DFT results

HSE gives CdSnO<sub>3</sub> (Pnma, No. 62) a computed least direct gap of 2.57 eV, a computed band gap with spin-orbit coupling of 2.57 eV and a computed least direct gap with spin-orbit coupling of 2.57 eV. Experiment gives CdSnO3 (Pnma) a band gap of 3.0 eV (powder).

HSE gives Tl3NpSb3Se8 (R-3m) a computed least direct gap of 0.52 eV.

HSE gives CaPbIn<sub>2</sub>O<sub>6</sub> (R3, No. 146) a computed least direct gap of 2.49 eV, a computed band gap with spin-orbit coupling of 2.41 eV and a computed least direct gap with spin-orbit coupling of 2.50 eV.

HSE gives Li<sub>4</sub>CrF<sub>7</sub> (F-43m, No. 216) a computed least direct gap of 5.68 eV.

HSE predicts that Na<sub>2</sub>CeCoF<sub>8</sub> (P2/m, No. 10) has a computed least direct gap of 1.81 eV.

HSE gives Tl2CrZr2S6 (C2/m) a computed least direct gap of 0.92 eV and a computed band gap with spin-orbit coupling of 0.91 eV.

HSE gives MnGaAlO<sub>4</sub> (Cmcm, No. 63) a computed least direct gap of 2.83 eV.

HSE predicts that Ca<sub>5</sub>V<sub>3</sub>O<sub>13</sub> (P6<sub>3</sub>/m, No. 176) has a computed least direct gap of 3.44 eV.

r²SCAN predicts that NaEuAlH<sub>6</sub> (F-43m, No. 216) has a computed least direct gap of 0.46 eV.

GW (G0W0@HSE06) predicts that TlPd<sub>2</sub>Se<sub>3</sub> (P-3m1, No. 164) has a computed least direct gap of 0.88 eV, a quasiparticle weight at valence top of 0.76, a quasiparticle weight at conduction bottom of 0.76, a computed band gap with spin-orbit coupling of 0.72 eV and a computed least direct gap with spin-orbit coupling of 0.82 eV.

HSE gives Rb<sub>3</sub>CuF<sub>7</sub> (P4/mbm, No. 127) a computed least direct gap of 0.57 eV.

HSE gives ZrSnSe<sub>3</sub>S (Pmn2<sub>1</sub>, No. 31) a computed least direct gap of 0.92 eV, a computed band gap with spin-orbit coupling of 0.33 eV and a computed least direct gap with spin-orbit coupling of 0.82 eV.

HSE gives Cs<sub>2</sub>NaMn(CN)<sub>6</sub> (P2<sub>1</sub>/c, No. 14) a computed least direct gap of 2.58 eV.

HSE gives U<sub>3</sub>F<sub>12</sub>·H<sub>2</sub>O (Cm, No. 8) a computed least direct gap of 3.23 eV. In experiments on it, the band gap is 3.8 eV.

r2SCAN+rVV10 gives Na2PuBr6 (Pnnm) a computed least direct gap of 1.01 eV and a computed band gap with spin-orbit coupling of 1.10 eV.

HSE predicts that Rb2Zr(IO3)6 (R-3) has a computed least direct gap of 4.98 eV, a computed band gap with spin-orbit coupling of 4.68 eV and a computed least direct gap with spin-orbit coupling of 4.90 eV.

r2SCAN+U gives Tl<sub>2</sub>ZnNiF<sub>6</sub> (P4/mmm, No. 123) a computed least direct gap of 3.87 eV and a computed band gap with spin-orbit coupling of 3.65 eV.

HSE predicts that AgGa(IO3)4 (P-1) has a computed least direct gap of 4.27 eV, a computed band gap with spin-orbit coupling of 4.15 eV and a computed least direct gap with spin-orbit coupling of 4.15 eV.

HSE gives KScCrBr<sub>6</sub> (C2/c, No. 15) a computed least direct gap of 2.96 eV.

r2SCAN+U predicts that Bi<sub>2</sub>V<sub>3</sub>(PO<sub>4</sub>)<sub>6</sub> (P1, No. 1) has a computed least direct gap of 0.57 eV and a computed band gap with spin-orbit coupling of 0.54 eV.

r2SCAN+rVV10 gives KAgPuS3 (P21/m) a computed least direct gap of 0.30 eV and a computed band gap with spin-orbit coupling of 0.31 eV.

HSE gives MgFeW<sub>2</sub>N<sub>4</sub> (P2<sub>1</sub>/m, No. 11) a computed least direct gap of 0.83 eV.

HSE predicts that C17H15ClN2O5 (P-1) has a computed least direct gap of 2.79 eV and a computed band gap with spin-orbit coupling of 2.79 eV.

HSE predicts that BaFeAtO6 (P312) has a computed least direct gap of 2.05 eV and a computed band gap with spin-orbit coupling of 2.04 eV.